Calculated properties

Formula; Space group; Case; Functional; Result; expt.
Al2 As1 P1; Pm; -; GGA-PBEsol; lowest ω_opt(Γ) (< 0 if imaginary) 68.87 cm^-1; -
KAgWCl6; F-43m; -; SevenNet-0 (machine-learned potential); lowest ω_opt(Γ) (< 0 if imaginary) -84.35 cm^-1; -
Al1 In2 P3; P3m1; -; PET-MAD-S 1.6+D3(BJ) (machine-learned potential); lowest ω_opt(Γ) (< 0 if imaginary) 51.37 cm^-1; -
O1 Sn1; Pmn2₁; under biaxial strain of -0.5% in the (010) plane; PBE+D3(BJ); "lowest ω_opt(Γ) (< 0 if imaginary) 96.02 cm^-1; one-third of the trace of the high-frequency dielectric tensor 7.548; static refractive index n(0) averaged over directions 2.747"; unstrained O1 Sn1 (P4/nmm): refractive index = 2.78 (at 589 nm)
CuAu-ordered GaAlN₂; -; under biaxial strain of -1% in the (110) plane; GGA-PBE; "lowest ω_opt(Γ) (< 0 if imaginary) 251.3 cm^-1; one-third of the trace of the high-frequency dielectric tensor 5.196"; Al0.5Ga0.5N (alloy, P63mc): electronic permittivity = 4.4 (film, in the basal plane, infrared ellipsometry)
Ag1 P2; P2₁/c; shear strain of +4.5% between the [001] and [010] directions; SevenNet-0 (machine-learned potential); lowest ω_opt(Γ) (< 0 if imaginary) 33.85 cm^-1; -
Se4 Sn1 Ti1; P3m1; -; LDA; lowest ω_opt(Γ) (< 0 if imaginary) 20.17 cm^-1; -
Cl5 I1 Na6; Cmmm; -; PET-MAD-S 1.6 (machine-learned potential); lowest ω_opt(Γ) (< 0 if imaginary) 47.07 cm^-1; -
B1 N1; Fmm2; under biaxial strain of +2.4% in the (010) plane; rev-vdW-DF2; lowest ω_opt(Γ) (< 0 if imaginary) 751.2 cm^-1; -
PbCdTe2O6; Pm; -; MACE-MPA-0 (machine-learned potential); lowest ω_opt(Γ) (< 0 if imaginary) -69.85 cm^-1; -
Ge1 Si3; P3m1; under biaxial strain of +1.2% in the (0001) plane; Tersoff (force field); lowest ω_opt(Γ) (< 0 if imaginary) 141.3 cm^-1; -
Ge1 Ir1 Ni3 Si3; Pm; -; MACE-MPA-0 (machine-learned potential); lowest ω_opt(Γ) (< 0 if imaginary) 101.2 cm^-1; -
WMo2; Fmmm; -; r²SCAN; lowest ω_opt(Γ) (< 0 if imaginary) 131.4 cm^-1; -
α-PbO₂; -; +2% equibiaxial strain in (100), other strain components zero; GGA-PBEsol; lowest ω_opt(Γ) (< 0 if imaginary) 78.03 cm^-1; -
Hf5 N6 Nb1; C2/m; -; PET-OMat-S (machine-learned potential); lowest ω_opt(Γ) (< 0 if imaginary) 103.6 cm^-1; -
marcasite-type RuP2; Pnnm; -; MACE-MPA-0 (machine-learned potential); lowest ω_opt(Γ) (< 0 if imaginary) 151.7 cm^-1; -
Al4 As2 P1 Sb1; Cm; in the Ga₄PAs₂Sb lattice; GGA-PBE; lowest ω_opt(Γ) (< 0 if imaginary) 64.01 cm^-1; -
Ga1 N1; -; 2D sheet; GGA-PBE; lowest ω_opt(Γ) (< 0 if imaginary) 287.8 cm^-1; -
Al1 N4 Sc2 Y1; Cm; -; PET-OMat-S (machine-learned potential); lowest ω_opt(Γ) (< 0 if imaginary) 166.7 cm^-1; -
N5 Sc4 Y1; I4/m; under biaxial strain of -2% in the (110) plane; GGA-PBEsol; lowest ω_opt(Γ) (< 0 if imaginary) 158.2 cm^-1; -
WC-type VN; P-6m2; +3% uniaxial strain along [1-100]; SevenNet-l3i5 (machine-learned potential); lowest ω_opt(Γ) (< 0 if imaginary) 438.3 cm^-1; -
Hf1 O6 Sn1 Sr2; I4/m; -; SevenNet-0 (machine-learned potential); lowest ω_opt(Γ) (< 0 if imaginary) -79.96 cm^-1; -
Ga1 Mg3 P1; Pm3̄m; -; PET-MAD-S 1.6 (machine-learned potential); lowest ω_opt(Γ) (< 0 if imaginary) -95.98 cm^-1; -
Pd2GeSi; Pmn21; -; PET-OMat-S (machine-learned potential); lowest ω_opt(Γ) (< 0 if imaginary) 82.65 cm^-1; -